Calculated properties

We ran PBEsol on TiSiCSn (space group Pmm2) and found that its enthalpy of formation is 0.41 eV/atom. We ran PBE on MgZn3Cd2O6 (space group Cm) and found that its effective mass of electrons is 0.13 mₑ. We ran PBEsol on BAlSb2 (space group P3m1, #156) (remark: without LO-TO splitting) and found that its ω_max(Γ) is 541 cm⁻¹. When a 2D sheet of PbO (lead monoxide) (+1% uniaxial strain along the shortest lattice vector) is calculated with PBE, the electron affinity χ is 2.01 eV. When WMoO6 (space group Imma) is calculated with r2SCAN (remark: doubtful), the hole effective mass (harmonic mean over directions) is 1.601 mₑ. When ScAu2MnO4 (space group P-3m1, #164) is calculated with PBE, the D_calc is 8.574 g/cm³, the average nearest-neighbor distance is 2.070 Å, the unit cell dimension a is 3.196 Å, the lattice parameter c is 12.21 Å and the mean distance between the manganese site and the 6 closest atoms is 2.071 Å. We ran PET-OMat-S (machine-learned potential) on Ge5S2Se2Te (space group R-3m) and found that its Voigt–Reuss–Hill shear modulus is 27.25 GPa, its Hill Young's modulus E_H is 70.17 GPa, its elastic modulus C11 is 85.20 GPa, its elastic modulus C12 is 39.52 GPa, its elastic modulus C13 is 40.95 GPa and its elastic modulus C33 is 82.02 GPa. When hexagonal trisodium phosphide is calculated with PET-OMAD-S (machine-learned potential), the bulk modulus is 25 GPa. When it is measured, the bulk modulus is 26.5 GPa (hexagonal Na3As-type, powder, 300 K, XRD pressure-volume data). We ran PET-MAD-S 1.6 (machine-learned potential) on HfZrSi2O8 (space group I-4m2, #119) ((001) biaxial strain, ε = +0.8%) and found that its strain energy is 1.729 meV atom⁻¹ and its avg. in-plane stress (+ = tension) is 3.103 GPa. We ran PBEsol on TaNb2VO10 (space group Pm, #6) ((001) biaxial strain, ε = -1.5%) and found that its largest V–ligand distance in the first coordination shell is 2.054 Å and its relative change in the (001) interplanar spacing is 1.296 %. When ordered Pt2Ge0.25Si0.75 (space group P2/m, #10) ((001) biaxial strain, ε = -0.5%) is calculated with PET-OMAD-S (machine-learned potential), the strain energy is 0.697 meV atom⁻¹ and the avg. in-plane stress (+ = tension) is -1.464 GPa. We ran PBEsol on Li2Pt (space group P6/mmm, #191) and found that its elastic modulus C33 is 263.3 GPa, its elastic modulus C44 is 19.10 GPa, its Poisson's ratio from the Hill-averaged bulk and shear moduli is 0.305, its polycrystalline longitudinal sound velocity is 3.655 km/s, its aggregate shear-wave velocity V_S is 1.935 km/s and its Θ_D (elastic) is 272.5 K. We ran r2SCAN on SiH (space group P-3m1, #164) (remark: doubtful) and found that its hole effective mass (harmonic mean over directions) is 0.270 mₑ. When Al2PAs (space group Pmn21) is calculated with r2SCAN, the enthalpy of formation is -0.69 eV/atom. We ran r²SCAN+D3(BJ)-ATM on B1 zinc(II) oxide ((001) biaxial strain, ε = -0.5%) and found that its lowest Γ-point phonon frequency excluding acoustic modes (imaginary reported as negative) is 224.9 cm⁻¹. When TaWC2 (space group R-3m, #166) (+1.6% axial strain in the [1-100] direction) is calculated with PBEsol, the density of states within about 0.2 eV of the Fermi energy is 0.377 states/eV per atom, the ⟨v_F⟩ is 7.284 10⁵ m/s, the strain energy is 4.019 meV atom⁻¹ and the longitudinal stress in uniaxial tension (+) or compression (−) is 7.342 GPa.